Pd3LiSi2 [No. 11], (101) slab by r²SCAN → surface energy 0.72 J/m²
Ga31TcSb8As24 [No. 160] by r2SCAN+rVV10 → bulk modulus 69 GPa
GaLaSr2O5 [No. 69] by r²SCAN → volume 14.7 Å³ per atom
ordered In0.5Ga1.5O3 [No. 8] by HSE → calculated band gap 3.71 eV; vs expt.: In0.5Ga1.5O3 (alloy, monoclinic beta-Ga2O3 type (dominant), C2/m): band gap = 4.55 eV (film)
Gd2NCl2 [No. 164] by r2SCAN+rVV10 → barrier to sliding 1.13 meV/Å²
NbLaN2 [No. 62] by r²SCAN → volume 14.1 Å³ per atom
SnHfCu2 [No. 194], (11-20) slab by r²SCAN (remark: on (11−20), with the saddle 0.78 eV below the gas) → barrier to splitting gaseous H2O in r2SCAN 0.00 eV
LiKS2O7 [No. 2] by r²SCAN → formation energy -1.80 eV per atom